Calculated properties

When rhombohedral Ca3LaTa3O12 [R3m] is calculated with DFT (PBEsol), the enthalpy of formation is -3.13 eV/atom. We ran DFT-LDA on orthorhombic Mn2PtGa [Pmmm] (remark: doubtful: it includes the strain energy of another functional's geometry) and found that its enthalpy of formation is -0.09 eV/atom. We ran MACE-MPA-0 (machine-learned potential) on trigonal LaAlPAs [P3m1] and found that its enthalpy of formation is -0.56 eV/atom. We ran MACE-MPA-0 (machine-learned potential) on tetragonal Fe2Co3Ni3 [P4mm] and found that its enthalpy of formation is -0.03 eV/atom. When RuNi3CuAl5 [P4mm] is calculated with DFT (PBEsol), the enthalpy of formation is -0.60 eV/atom. We ran DFT (r2SCAN) on monoclinic InAuS3 [C2/c] (remark: doubtful: it includes the strain energy of another functional's geometry) and found that its enthalpy of formation is -0.35 eV/atom. We ran DFT (PBE) on VMoTe4 [P2/m] (remark: doubtful: it includes the strain energy of another functional's geometry) and found that its enthalpy of formation is -0.18 eV/atom. When HfTiO4 [I41/a] is calculated with RPBE (remark: doubtful: it includes the strain energy of another functional's geometry), the enthalpy of formation is -3.12 eV/atom. In the lab, HfTiO4 (orthorhombic alpha-PbO2 type, disordered, Pbcn) shows a formation enthalpy of -2034 kJ/mol (powder, 298 K, oxide-melt solution calorimetry with tabulated oxide enthalpies). When tetragonal CeAgSb2 [P4/nmm] is calculated with DFT (PBEsol), the enthalpy of formation is -0.67 eV/atom. We ran DFT (r2SCAN) on monoclinic Ag3SiP7 [P2_1/m] and found that its enthalpy of formation is -0.06 eV/atom. When Ge3C [P63mc] is calculated with PET-OMat-S (machine-learned potential), the enthalpy of formation is 0.55 eV/atom. When monoclinic AgAuB4C4 [P2/m] is calculated with PET-MAD-S 1.6 (machine-learned potential), the enthalpy of formation is 0.24 eV/atom.